Simulation summary

- TiNbN2 (space group P-6m2), (11-20) surface, 7.3 Å film: r2SCAN meta-GGA (remark: doubtful: it includes the strain energy of another functional's geometry) surface energy γ 2.79 J m⁻²
- Al3InN4 (space group Cm), (010) surface plane, 4.8 Å film: DFT (PBEsol) valence band maximum below the vacuum level 5.31 eV
- GeAsSe, In substituting for Ge (site 2 of 2) in a sheet, 1 in 8: DFT (PBEsol) ΔE_sub 0.73 eV
- C54 TiGe2: r2SCAN meta-GGA near-Fermi-level density of states (DOS, window half-width ≈ 0.2 eV) 0.337 states/eV per atom
- In3ScN4 (space group Pm-3m), neutral missing scandium atom, 32-atom cell: DFT (PBEsol) average outward breathing displacement of the defect's nearest neighbours 0.156 Å, maximum host-atom displacement 0.156 Å
- zinc-blende AlP: r2SCAN meta-GGA (remark: doubtful: it includes the strain energy of another functional's geometry) formation energy -0.75 eV atom⁻¹; vs experimental value: formation enthalpy -164.4 kJ/mol (zincblende, 298.15 K)
- Ti6CN5 (space group P2/m): PET-MAD-S 1.6 (machine-learned potential) formation energy -1.86 eV atom⁻¹
- Ga2S2Se (space group Imm2), (100) surface plane, 3.7 Å film: DFT-LDA E_vac − E_CBM 3.75 eV
- BiSbSe2Te (space group P2/m), sheet, 1 layer: PBEsol+D3(BJ) valence band maximum below the vacuum level 5.66 eV
- rutile TiO2 (space group P42/mnm): DFT-LDA calculated widest band gap in the vicinity of the Fermi level 1.781 eV, calculated HOMO-LUMO gap 1.781 eV; vs experimental value: band gap 3.03 eV (rutile)
- Cu4AgCo2 (space group C2/m): PET-OMat-S (machine-learned potential) G_Hill 48.96 GPa, E_VRH 131.6 GPa, ν (Hill average) 0.344, aggregate compressional wave velocity VP 4.746 km/s, speed of sound (shear waves, polycrystal) 2.317 km/s, elastic Debye temperature θD 334.0 K
- Sn5SiGe6 (space group P31m): r2SCAN meta-GGA aggregate compressional wave velocity VP 4.526 km/s, speed of sound (shear waves, polycrystal) 2.692 km/s, elastic Debye temperature θD 294.6 K
- TaMnSi (space group P31m), Ga substituting for Si (next to 6 Mn and 3 Ta), 1 in 9: revPBE near-Fermi-level density of states (DOS, window half-width ≈ 0.4 eV) 0.669 states/eV per atom, spin polarization near the Fermi level 14.12 %, total spin magnetic moment of the cell 4.769 Bohr magnetons, largest atomic spin magnetic moment 1.007 Bohr magnetons
- CoFeMn (space group P3m1): SevenNet-0 (machine-learned potential) (remark: without LO-TO splitting) top zone-centre optical mode 376 1/cm
- Hg4Te3S (space group P-43m): Stillinger-Weber (force field) bulk modulus B 47 GPa
- Pb2Mg (space group P-6m2), (11-20) surface plane, 5.2 Å film: DFT (PBEsol) calculated VBM–CBM gap 0.00 eV
- LaGa2 (space group P6/mmm): DFT (PBE) volume per atom 24.3 A^3/atom; vs experimental value: volume 23.71 Å³/atom (diffraction)
- Al3ScYN5 (space group Cm): DFT-LDA electron effective mass 0.42 m_0
- SrBaF4 (space group R-3m), (11-20) surface plane, 8.6 Å film: DFT-LDA (remark: doubtful) calculated smallest direct gap 6.314 eV
- Al2B4PN5 (space group C222): DFT (PBEsol) volume per atom 8.3 A^3/atom
- WMoO6 (space group P4mm), neutral missing oxygen atom (next to 1 Mo), 32-atom cell: DFT (PBEsol) total spin magnetic moment of the cell 0.000 Bohr magnetons, largest atomic spin magnetic moment 0.000 Bohr magnetons
- AlNbO4 (space group Pbcn), (010) surface, 5.6 Å film: r2SCAN meta-GGA surface energy γ 0.85 J m⁻²
- MnS (space group R-3m), substitutional chlorine impurity at the sulfur site, 1 in 14: LAK (remark: doubtful) total spin magnetic moment of the cell 0.000 Bohr magnetons, largest atomic spin magnetic moment 4.271 Bohr magnetons
- Janus SnSSe, sheet, 2 layers: HSE06@PBE (remark: doubtful) E_vac − E_CBM 4.85 eV